Computed values

PBEsol+D3(BJ) gives Cd$_4$HgS$_5$ (R3m, No. 160) a calculated smallest direct gap of 0.638 eV.
PBE predicts that GeSnO$_4$ (Cmmm, No. 65) has a calculated smallest direct gap of 0.628 eV.
HSE06 predicts that the HfZrO$_4$(010) surface (P2$_1$/m, No. 11) (film thickness 3.6 Å) has a calculated smallest direct gap of 5.188 eV.
HSE06@PBE gives a sheet of Janus SnSSe (P3m1) (2 layers) a calculated smallest direct gap of 1.874 eV.
optB88-vdW gives the BiInS$_3$(010) surface (P2$_1$/m, No. 11) (film thickness 5.8 Å) a calculated smallest direct gap of 1.187 eV. In the lab, BiInS3 (Pnma) shows a band gap of 1.3 eV (film, 500 nm, optical absorption).
HSE06@PBE predicts that the (111) surface of SrH2 (Fm-3m) (13.5 Å film) has a calculated smallest direct gap of 3.842 eV.
r2SCAN predicts that HgZnSeTe (R3m) (remark: doubtful: the gap is so narrow that the bands may be crossed or inverted) has a calculated smallest direct gap of 0.112 eV.
r2SCAN gives a sheet of In2SbI (P63mc) (3 layers) (remark: doubtful: the gap is so narrow that the bands may be crossed or inverted) a calculated smallest direct gap of 0.531 eV.
PBEsol predicts that K2PtC2 (P-3m1) has a calculated smallest direct gap of 0.904 eV.
PBE+D3(BJ) gives the BaCdSbF(100) surface (P4/nmm, No. 129) (film thickness 7.0 Å) a calculated smallest direct gap of 0.483 eV.
revTPSS predicts that In$_3$Ga$_3$Se$_4$Te$_2$ (Cm, No. 8) has a calculated smallest direct gap of 0.536 eV.
HSE06 gives Al$_5$PAs$_4$ (R3m, No. 160) a calculated smallest direct gap of 2.717 eV.